Simulation summary

| Compound | Space group | Case | measured | Theory | Remark | Work function [eV] |
|---|---|---|---|---|---|---|
| Mo3 S4 Te2 | - | neutral molybdenum vacancy defect (next to 3 S and 3 Te) in a sheet, 27-atom host supercell | - | DFT-LDA | doubtful | 4.65 |
| B1 In1 P2 | P3m1, trigonal | (11-20)-oriented surface, 5.5 Å thin film | - | DFT (PBE) | - | 4.94 |
| C1 N2 Nb2 Ta1 | Imm2, orthorhombic | (010)-oriented surface, 6.6 Å thin film | - | DFT (PBEsol) | - | 3.01 |
| ordered Ta$_{0.5}$Nb$_{0.5}$WS$_4$ | - | free-standing 2D crystal | - | r2SCAN meta-GGA | - | 6.05 |
| Nb1 Sb1 Se4 | P2/m, monoclinic | free-standing 2D crystal, 1 layer thick | - | PBE+D3(BJ) | - | 5.24 |
| beta-Sn | - | (110)-oriented surface, 4.2 Å thin film | Sn (I41/amd): work function = 4.42 eV | DFT (PBE) | - | 4.38 |
| TaMoCN | P3m1 | (11-20) surface, 4.4 Å film | - | revPBE | - | 3.89 |
| L10 NiFe | - | (110)-oriented surface, 3.5 Å thin film | - | DFT (PBEsol) | - | 4.76 |
| CuSnO2 | P4/nmm | (100) surface, 5.7 Å film | - | DFT (PBEsol) | - | 4.79 |
| C2 Mn1 V1 | P-6m2, hexagonal | (11-20)-oriented surface, 8.0 Å thin film | - | DFT (PBEsol) | doubtful | 4.37 |
| Sn3 Y1 | Pm-3m, cubic | (111)-oriented surface, 8.0 Å thin film | - | RPBE | - | 3.78 |
| C1 N2 Zr3 | Immm, orthorhombic | (010)-oriented surface, 4.6 Å thin film | - | DFT (PBEsol) | - | 2.46 |
| S1 Se1 Ti1 | - | neutral selenium vacancy defect in a sheet, 36-atom host supercell | - | DFT (PBEsol) | doubtful | 5.31 |
| Ni5 Pd1 | P2/m, monoclinic | (001)-oriented surface, 12.2 Å thin film | - | vdW-DF-cx | - | 5.05 |
| Hg1 Pt3 | Pm-3m, cubic | (111)-oriented surface, 6.9 Å thin film | - | r2SCAN meta-GGA | - | 5.16 |
| ordered PtS$_{0.75}$SeTe$_{0.25}$ | Pm, monoclinic | free-standing 2D crystal, 2 layers thick | - | DFT-LDA | doubtful | 4.96 |
| Hf1 Mo1 | Cmmm, orthorhombic | (010)-oriented surface, 14.7 Å thin film | - | DFT (PBE) | - | 4.01 |
| Ag1 Cu2 Sn1 | Cmcm, orthorhombic | (001)-oriented surface, 6.6 Å thin film | - | r2SCAN meta-GGA | - | 4.56 |
| Bi1 Pd1 Sb1 | P-1, triclinic | (001)-oriented surface, 12.6 Å thin film | - | DFT (PBE) | - | 3.98 |
| Y$_2$C electride | - | (11-20)-oriented surface, 9.0 Å thin film | Y2C (R-3m): work function = 2.9 eV (polycrystal, photoelectron spectroscopy) | DFT (PBE) | - | 2.75 |
| VMnP | P4/nmm | (100) surface, 3.5 Å film | - | DFT (PBE) | - | 4.33 |
| ordered WGe$_{0.5}$Si$_{1.5}$ | Amm2, orthorhombic | (010)-oriented surface, 6.9 Å thin film | - | DFT (PBE) | - | 4.34 |
| Ge2 Pd1 Pt1 | Pmn2$_1$, orthorhombic | (100)-oriented surface, 7.3 Å thin film | - | DFT (PBEsol) | - | 4.72 |
| MnP-type PtGe | - | (010)-oriented surface, 7.4 Å thin film | - | DFT (PBEsol) | - | 4.81 |